With r²SCAN0, we obtain for Cl5Pb2Rb (space group I4/mcm) (3 GPa) a calculated bandgap of 5.6 eV. Experimentally, Cl5Pb2Rb (monoclinic, P21/c) at ambient pressure has a band gap of 4.83 eV. Calculations on BaO6Ru2Sr (space group Imm2) (under biaxial strain of +2% in the (001) plane) with hybrid DFT (HSE06) yield a calculated bandgap of 0.0 eV. With HSE06@PBE, we obtain for Hg3MgS6Zn2 (space group P3m1) (-2.25% strain applied along the [0001] axis) a calculated bandgap of 1.3 eV. Calculations on Zr2CS MAX phase (space group P63/mmc) (-1.2% biaxial strain in the (11-20) plane) with DFT (r2SCAN) yield a calculated bandgap of 0.0 eV. Experimentally, unstrained Zr2CS (211 MAX phase, hexagonal, P63/mmc) has a band gap of 0 eV (metallic, no gap). Calculations on Ga3LuO6 (space group Cm) with HSE06@PBE yield a calculated bandgap of 4.1 eV. Calculations on YAl2N3 (space group P3m1) with HSE06@PBE yield a calculated bandgap of 3.2 eV. Calculations on AlAsGaP (space group Pmc21) (0.5 GPa) with DFT (PBEsol) yield a calculated bandgap of 1.0 eV. With PBE0@PBE, we obtain for ordered Hf0.5Zr0.5O2 (space group P21/c) a calculated bandgap of 6.4 eV.